PBEsol gives hexagonal MnCoGe (+2.4% (10-10) biaxial strain, out-of-plane dimension fixed) (remark: without LO-TO splitting) a highest optical phonon frequency at Γ of 281 cm⁻¹.
r²SCAN+D3(BJ) gives RbAuS (space group Cmcm) a relative permittivity ε_r (electronic contribution, averaged over directions) of 4.313 and a n_∞ (orientational average) of 2.077.
BEEF-vdW gives tetragonal SnGeN2 (space group I-42d) a cell volume per atom of 15 Å^3/atom.
WC predicts that Zr4TiCu (space group P4/mmm) (remark: doubtful: it includes the strain energy of another functional's geometry) has a formation enthalpy of 0.0 eV atom⁻¹.
PBEsol gives orthorhombic Ti3InB4 (space group Pmmm) an electron-phonon resistivity at 300 K of 25 uOhm cm.
PBEsol predicts that orthorhombic VCr3W2 (space group Amm2) has a N(E) within ~0.4 eV of E_F of 0.569 states/eV per atom, a Hill shear modulus of 117.5 GPa, a Hill Young's modulus E_H of 309.2 GPa, a max. Γ phonon freq. (computed cell) of 355.8 cm⁻¹, a mixing enthalpy with respect to I4/mmm V2W and I4/mmm Cr2W of -42.82 meV atom⁻¹ and a VRH Poisson's ratio of 0.315.
HSE06 predicts that tetragonal YSbV2O8 (space group I-4m2) has a calculated bandgap energy of 3.5 eV.
PBEsol gives monoclinic KNaLi2Be4SbP3 (space group Cm) a Debye temperature from elastic constants of 411.6 K.
HSE06 predicts that rock-salt indium arsenide (space group Fm-3m) has a N(E) within ~0.2 eV of E_F of 0.490 states/eV per atom and an average Fermi velocity of 8.848 10⁵ m/s.
As measured, MgAl2S4 (Pnma) has a band gap of 4.33 eV (single crystal, 13 K, optical absorption). BEEF-vdW gives MgAl2S4 (space group R-3m) a calculated bandgap energy of 2.2 eV.
mBEEF gives rhombohedral ScNaTe2 (space group R3m) a formation enthalpy of -1.3 eV atom⁻¹.
TPSS predicts that MgPt2Ga (space group I4/mmm) has a N(E) within ~0.2 eV of E_F of 0.214 states/eV per atom and an average Fermi velocity of 10.78 10⁵ m/s.